First-principles data

r2SCAN+U run on AgCuO2 (silver copper oxide) (space group C2/m, No. 12) finished: volume = 12 Å³ per atom [experiment: AgCuO2 (R-3m): volume = 12.39 Å³/atom (diffraction)]
DFT (r2SCAN) run on CaV4O11 (space group Cmcm), window: 120 400 finished: dominant Raman peak position (120–400 cm⁻¹ window) = 166 cm⁻¹, Raman efficiency of the most intense line between 120 and 400 cm⁻¹ = 634.2 10⁻⁹ per cm and steradian, total Raman scattering efficiency in the 120–400 cm⁻¹ range (excluding LO modes) = 1403.2 10⁻⁹ per cm and steradian, peak area of the strongest Raman mode in the 120–400 cm⁻¹ region normalized to the area of the entire spectrum = 23 %, maximum phonon frequency ω_max at the Gamma point (no NAC) = 1077 cm⁻¹
r2SCAN+rVV10 run on intermetallic PbBi3 (space group R-3m, No. 166) finished: a-axis plasma frequency = 3.99 eV, intraband plasma frequency for b-axis polarisation = 3.99 eV, c-axis plasma energy ħω_p = 4.22 eV, largest principal value of the plasma frequency tensor = 4.22 eV
DFT (r2SCAN) run on Au4Cd3Zn (space group Cmmm) finished: calculated energy band gap = 0.0 eV
Boltzmann equation in the hybrid HSE06 run on Cs2Ga2TaO5(AsO4) (space group P21/m), temperature: 300 finished: κl,avg (HSE06, T = 300 K) = 1.18 W/mK, HSE06 Boltzmann-transport lattice thermal conductivity κl along the poorest-conducting direction at 300 K = 1.01 W/mK, lattice thermal conductivity anisotropy ratio κ_max/κ_min at 300 K (BTE, HSE06) = 1.46, phonon ⟨Γ/ω⟩ at 300 K (HSE06, BTE) = 4.07 %, coherence fraction κC/κL at 300 K (HSE06, BTE) = 31.92 %
DFT (r2SCAN) run on (001) marcasite-type RuAs2 surface finished: surface energy per unit area = 1.6 J/m²
DFT (r2SCAN) run on ZrNb2SnH6 (zirconium niobium tin hydride) (space group I4/mmm, No. 139) finished: volume = 10 Å³ per atom
r2SCAN+rVV10 run on SnAs2S2 (space group R-3m, No. 166) finished: ρ = 4.54 g/cc, atomisation energy per atom = 3.45 eV atom⁻¹, electronic density of states at the Fermi level N(EF) = 0.099 per eV per atom